When Nb2FeCa3O9 [P-3m1] is calculated with AM05+SOC, the net spin moment is 0.1 μB/atom. When Cu2Cr3 [I4/mmm] (at 4 GPa) is calculated with PBEsol+SOC (remark: doubtful), the net spin moment is 0.6 μB/atom. Measurements on FeBiO3 (perovskite) find a saturation moment per atom of 0.01 μB (in a saturating field, 5 K, weak ferromagnetism of canted antiferromagnet, epitaxial film, SQUID magnetometry). We ran LAK on rhombohedral FeBiO3 [R3c] (-1% biaxial strain in the (0001) plane) and found that its net spin moment is 0.0 μB/atom. Experiment gives FeCo2Si (Fm-3m) a saturation moment per atom of 1.48 μB (1.8 K, SQUID magnetometry). We ran v2-sregTM on Heusler FeCo2Si and found that its net spin moment is 1.4 μB/atom. We ran r2SCAN+rVV10 on TiAl3-type Pd3V (+3% shear strain between [100] and [001]) and found that its net spin moment is 0.3 μB/atom. We ran r2SCAN+D3(BJ) on CuBrCl [P21/m] (on the lattice of AgBrCl) and found that its net spin moment is 0.3 μB/atom. We ran DFT-PBEsol on MnBaPF [P4/nmm] and found that its net spin moment is 0.3 μB/atom. We ran AM05+SOC on In3Co2 [P-3m1] and found that its net spin moment is 0.2 μB/atom. We ran DFT (r2SCAN) on CrAuO2 [P63/mmc] (remark: not the ground state) and found that its net spin moment is 0.8 μB/atom. When Co2IrTi3 [P4/mmm] is calculated with BLYP, the net spin moment is 0.2 μB/atom. We ran AM05+SOC on SrVF6 [R-3m] (on the lattice of BaVF6) and found that its net spin moment is 0.1 μB/atom. We ran DFT (r2SCAN) on AuMn2Ge [P4/mmm] and found that its net spin moment is 2.1 μB/atom. When CuAgF6 [P312] (+3.6% shear strain between [11-20] and [1-100]) is calculated with PBEsol+SOC, the net spin moment is 0.0 μB/atom. When AlScMnS2Se2 [P1] is calculated with DFT (LDA), the net spin moment is 0.7 μB/atom. We ran rVV10 on NiCoPd2Ca2P4 [C222] and found that its net spin moment is 0.1 μB/atom. When BaSrCrTaO6 [F-43m] (at 8 GPa) is calculated with AM05 (remark: not the ground state), the net spin moment is 0.3 μB/atom.